DFT results

Formula	Space group	System	Theory	Remark	Result	lab value
pyrochlore yttrium hafnate	-	V_O[0] center	r2SCAN	-	vacancy-induced change in total magnetic moment 0.00 Bohr magnetons	-
Na3PtAu2Sn3	P-62m	(10-10) surface, slab: large	the study of adsorption in HSE06+D4 (starting from r²SCAN's structures)	-	H adsorption energy (HSE06+D4) -0.13 eV; HSE06-D4 adsorption energy of CH₃ 0.58 eV; hydrogen adsorption energy minus CH₃ adsorption energy from HSE06 with the D4 dispersion correction -0.70 eV	-
lithium thioantimonate	Pmn2₁	-	r²SCAN+rVV10	-	G 14 GPa; modulus of elasticity 36 GPa	-
Ta₄PtZn₂	P6₂22	(112̄0) facet	r2SCAN	-	surface energy γ 2.49 J/m^2	-
AcOI	P4/nmm	-	r²SCAN+rVV10	-	calculated minimum direct band gap 4.23 eV	-
PrCo₂B₂	I4/mmm	-	r2SCAN	-	formation energy per atom -0.44 eV/atom	-
wurtzite zinc telluride	-	-	r2SCAN	-	calculated energy gap 1.83 eV	ZnTe (P63mc): band gap 2.3 eV (nanostructure, micro-photoluminescence of single nanowires at room temperature)
In2GaAlAs4	R3m	-	DD-r²SCANH with spin-orbit coupling	-	calculated energy gap 0.72 eV	-
TaRh₆In₅	R3m	-	r2SCAN	-	calculated energy gap 0.00 eV	-
CsPaAsP	R3̄m	-	r2SCAN	-	mass density 6.06 g cm⁻³; decomposition energy (negative if stable) 9 meV atom⁻¹; atomisation energy per atom 4.35 eV/atom	-
Nb₃Ru	P4/mmm	(621) facet	r2SCAN	-	vacuum work function 3.81 eV	-
Zr₃N₂	R3̄c	(101̄0) facet	r2SCAN	-	vacuum work function 3.29 eV	-
K2Zn3O4	C2/c	-	the study of doping limits (r²SCAN, against HSE06's band edges)	-	n-type Fermi-level limit below EC -0.36 eV	-
La₂Te₂O₇	Fd3̄m	(100) facet	r²SCAN+rVV10	a learned potential puts a cut that couldn't be used 0.17 J/m² lower; the crystal distorts in a learned potential	semilocal IP 3.42 eV; electron affinity (semilocal DFT) 1.68 eV	-
TmIrGa	Pnma	-	r2SCAN	-	mass density 13.04 g cm⁻³; decomposition energy (negative if stable) -30 meV atom⁻¹; density of states at the Fermi energy 0.49 per eV per atom	-
Sc₂Sb	P4/nmm	-	r2SCAN	-	bulk modulus B 76 GPa	-